Simulation summary

Bi₈CoIn₃Nb₄O₂₈ [P2] | r2SCAN | net magnetic moment 0.00 μB per atom
Rb₄BaI₆ [R3̄c] | r2SCAN+rVV10 | density 3.91 g/cm³ | energy above competing phases 38 meV/atom | cohesive energy 3.08 eV/atom
K₃Bi₂I₆Br₃ [P2₁/c] | HSE06 | theoretical band gap 3.21 eV
DyPt₈P₂ [C2/m] | r2SCAN | formation energy -0.72 eV per atom
chalcopyrite In₀.₅Al₀.₅As, (1 0 1) surface | r2SCAN | surface energy 0.91 J/m²
Sr23CoNb4O32 [Cm] | r2SCAN (remark: the magnetic order is undecided) | net magnetic moment 0.00 μB per atom
Mo₃I₈ [P3̄m1] | r2SCAN+rVV10 | formation energy -0.24 eV per atom
BaSrTa₂O₆ [Fm3̄m] | r2SCAN | formation energy -3.13 eV per atom
hexagonal gadolinium oxysulfide | r2SCAN | volume 17.2 Å³ per atom [lab value: volume 17.15 Å³/atom (293 K, diffraction)]
Mg3WO6 [R-3] | r2SCAN | depth of the self-trapped hole's level 2.61 eV | hole self-trapping energy 1.02 eV | depth of the level of a hole self-trapped on O 2.61 eV
BaYF₅ [C2/c], (1 1 1) surface | r2SCAN | surface energy 0.58 J/m²
NiSb₂O₄ [P4₂/mbc], (1 1 0) surface | r2SCAN | ionization potential 5.72 eV
InNbO₃ [R3̄] | HSEsol | theoretical least direct gap 1.97 eV | theoretical band gap with spin-orbit coupling 1.42 eV | density 4.94 g/cm³ | energy above competing phases 82 meV/atom
ScHf₃N₄ [Pm3̄m], (1 0 0) surface | RPBE | adsorption energy of H by RPBE -0.51 eV
BaThN2 [P63/mmc] | r2SCAN+rVV10 | bulk modulus 117 GPa
HfTiAl [P3̄m1] | r2SCAN | volume 18.4 Å³ per atom
Ca3Pt2Al3 [Cmcm] | r2SCAN | bulk modulus 61 GPa
Zr5Ge2Sb2 [Cmce] | r2SCAN | volume 21.4 Å³ per atom
Cu₈Ga₇TaO₁₆ [P1] | HSE06 | theoretical least direct gap 2.07 eV
Ti₆Ga₂O [Fm3̄m] | r2SCAN | density 5.55 g/cm³ | energy above competing phases 27 meV/atom | cohesive energy 5.02 eV/atom
CaZnSi₃O₈ [P1̄] | r2SCAN | shear modulus 42 GPa | Young's modulus 108 GPa
Mg₂HfO₄ [C2/m], (1 0 0) surface | r2SCAN | ionization potential 6.58 eV
ZrVO₄ [P2/c] | HSE06 | theoretical least direct gap 2.60 eV
BaPtSi [P213] | r2SCAN+rVV10 | surface energy of the lowest termination of the easiest face 0.89 J/m² | work function of the lowest termination of the easiest face 2.20 eV